DFT results

crystal  space group  theory  remark  net magnetic moment μ [μ_B/atom]  observed
V5AlC2  Immm  r2SCAN  -  0.00  -
CuAs2O6  C2/m  r2SCAN  -  0.00  -
ZrPtCu4  F-43m  r²SCAN+rVV10  -  0.00  -
MoCr2MnAl2  P4mm  r2SCAN  -  0.19  -
Y4Pt3  R-3  r2SCAN  -  0.00  -
CoPd15Se32  P-1  r2SCAN  -  0.06  -
Zr2AlN MAX phase  -  PBEsol  -  0.00  -
HoCoGe  Pnma  r2SCAN  4f moments left out  0.00  saturation moment per atom 2.833 μB (polycrystal, 5 K, SQUID magnetization at 5 T)
ScSbS3  Pnma  r²SCAN+D4  -  0.00  -
Sc3Bi2Te  P-3m1  r2SCAN  -  0.00  -
KCu4S4  P-3m1  r2SCAN  -  0.00  -
HgCd2Te3  I-4m2  r²SCAN+rVV10  -  0.00  -
wolframite-type scandium niobate  P2/c  r²SCAN+rVV10  -  0.00  -
NaLaCuTe4  P4/nmm  r²SCAN+rVV10  -  0.00  -
Sr2AuP  P21/m  r²SCAN+rVV10  -  0.00  -
Sr3PdAs2  Pnma  r²SCAN+rVV10  -  0.00  -
YMg3Ni  Cmcm  r²SCAN+rVV10  -  0.00  -
MnGaB  Cmmm  r2SCAN  -  0.00  -
Mn3Pd5  Cmmm  r2SCAN  -  0.53  -
dicobalt germanide  Pnma  PBEsol  -  0.25  -
MoIn7Ga8Sb16  I-42m  r²SCAN+rVV10  -  0.09  -
BiRhS  P213  HSE06  -  0.00  -
L12 PdCu3  Pm-3m  r²SCAN+rVV10  -  0.00  -
ilmenite-type MgSnO3  R-3  r²SCAN+rVV10  -  0.00  -
KCuZrTe3  Cmcm  r²SCAN+rVV10  -  0.00  -
Ni7InAs2  I4/mmm  r2SCAN  -  0.00  -
NaCo4O8  R-3m  r2SCAN  the magnetic order is undecided  0.00  -
Ti6PdGaN2  Fm-3m  r2SCAN  the magnetic order is undecided  0.17  -
CaIr2Ga2  P4/nmm  r2SCAN  -  0.00  -
Nd2SnTe  I41/amd  r2SCAN  4f moments left out  0.00  -
AgMg2AlS4  Pmn21  r2SCAN  -  0.00  -
Ti4Ga3C6  P63/mmc  r2SCAN  -  0.00  -